Computed values

Experimentally, NiAl (Pm-3m) has a volume of 11.96 Å³/atom (diffraction). Calculations on nickel monoaluminide in P213 with PET-OMAD-S (machine-learned potential) yield a volume of 12 Å³/atom.